DFT results

(001)-oriented monoclinic Ni2GeSi surface (P21/m), 5.8 Å film; GGA-PBE; average distance from each atom to its closest neighbor: 2.303 Å; separation of the film's two opposite outermost atomic planes: 4.565 Å; smallest interatomic separation: 2.267 Å
cubic HgPdMgLi (F-43m); GGA-PBEsol; density of states within about 0.2 eV of the Fermi energy: 0.359 states/eV per atom; ⟨v_F⟩: 9.355 10⁵ m/s
MoB (I41/amd); GGA-PBE; V/N: 10.4 Å³ per atom; vs observed: volume = 10.23 Å³/atom (diffraction)
(10-10)-oriented hexagonal GaPtY surface (P-62m), 6.3 Å film; r²SCAN; density of states within about 0.2 eV of the Fermi energy: 0.726 states/eV per atom